When half-Heusler NiSbY is calculated with r2SCAN+rVV10, the average volume per atom is 20.9 Å^3/atom. As measured, it has a volume of 20.96 Å³/atom (diffraction).
We ran r2SCAN+rVV10 on AgCl6Cs2Lu (Fm-3m, No. 225) and found that its average volume per atom is 29.2 Å^3/atom.
When Ti3AlN (Pm-3m) is calculated with r²SCAN, the average volume per atom is 13.9 Å^3/atom.
When PtSiY (Pnma, No. 62) is calculated with r²SCAN, the average volume per atom is 18.6 Å^3/atom.
We ran r²SCAN on InKSe2 (R-3m, No. 166) and found that its average volume per atom is 27.4 Å^3/atom. Experimentally, InKSe2 (C2/c) has a volume of 31.17 Å³/atom (diffraction).
We ran r²SCAN on Cu2MgS4Si (Pmn21, No. 31) and found that its average volume per atom is 18.6 Å^3/atom. Experiment gives it a volume of 18.83 Å³/atom (293 K, diffraction).
When Cs2O3Pb (Cmcm, No. 63) is calculated with HSE, the average volume per atom is 22.7 Å^3/atom.
When lithium fluorosilicate (P321, No. 150) is calculated with r2SCAN+rVV10, the average volume per atom is 9.4 Å^3/atom.
We ran r2SCAN+rVV10 on KSbSe2 (R-3m, No. 166) and found that its average volume per atom is 28.8 Å^3/atom. When KSbSe2 (P-1) is measured, the volume is 30.48 Å³/atom (diffraction).
When ordered Hg0.75Zn0.25Te (P-43m, No. 215) is calculated with r2SCAN+rVV10, the average volume per atom is 33.0 Å^3/atom.
We ran HSE on α-lithium gallium oxide and found that its average volume per atom is 8.8 Å^3/atom. Measurements on LiGaO2 (Pna21) find a volume of 10.75 Å³/atom (diffraction).
We ran LDA on La3In (P63/mmc) and found that its average volume per atom is 29.7 Å^3/atom. As measured, La3In (Pm-3m) has a volume of 32.88 Å³/atom (diffraction).
When Ba2LaNbO6 (C2/m, No. 12) is calculated with r²SCAN, the average volume per atom is 16.2 Å^3/atom. Experimentally, Ba2LaNbO6 (C2/m) has a volume of 16.10 Å³/atom (diffraction).
When LiZnP (P63mc) is calculated with r²SCAN, the average volume per atom is 15.0 Å^3/atom. Measurements on LiZnP (F-43m) find a volume of 16.08 Å³/atom (diffraction).
We ran r2SCAN+rVV10 on Cs2KYCl6 (Fm-3m) and found that its average volume per atom is 33.9 Å^3/atom.
We ran r2SCAN+rVV10 on BeK4Sb2 (R-3m, No. 166) and found that its average volume per atom is 39.7 Å^3/atom.